Simulation summary

## ordered Si₀.₅Ge₀.₅ (P6₃mc), (112̄0) biaxial strain, ε = -4.5%
PBEsol results
remark: without LO-TO splitting
highest phonon wavenumber at q = 0 (without LO–TO splitting): 501 cm⁻¹
measured: Si0.5Ge0.5 (diamond-type random alloy, Fd-3m): highest zone-centre phonon = 490 cm⁻¹ (film, 300 K, Raman scattering)

## ZrSnS₄ (Imma), same cell size and shape as TiSnS₄
MACE-MPA-0 (machine-learned potential) results
remark: without LO-TO splitting
highest phonon wavenumber at q = 0 (without LO–TO splitting): 338 cm⁻¹

## HgV₂S₄ (Fd3̄m)
MACE-MPA-0 (machine-learned potential) results
remark: without LO-TO splitting
highest phonon wavenumber at q = 0 (without LO–TO splitting): 335 cm⁻¹

## YGa₄N₅ (C2/m)
PBEsol results
remark: without LO-TO splitting
highest phonon wavenumber at q = 0 (without LO–TO splitting): 669 cm⁻¹

## HfTiS4 (I-4m2)
PET-OMat-S (machine-learned potential) results
remark: without LO-TO splitting
highest phonon wavenumber at q = 0 (without LO–TO splitting): 342 cm⁻¹

## InGa₃Se₂S₂ (P3m1), uniaxial strain ∥ [11̄00]: -3%
MACE-MPA-0+D3(BJ) (machine-learned potential) results
remark: without LO-TO splitting
highest phonon wavenumber at q = 0 (without LO–TO splitting): 318 cm⁻¹

## TaVC2 (P63mc)
PET-MAD-S 1.6 (machine-learned potential) results
remark: without LO-TO splitting
highest phonon wavenumber at q = 0 (without LO–TO splitting): 702 cm⁻¹

## Fe₂CoPtB₂ (Cm)
SevenNet-0 (machine-learned potential) results
remark: without LO-TO splitting
highest phonon wavenumber at q = 0 (without LO–TO splitting): 615 cm⁻¹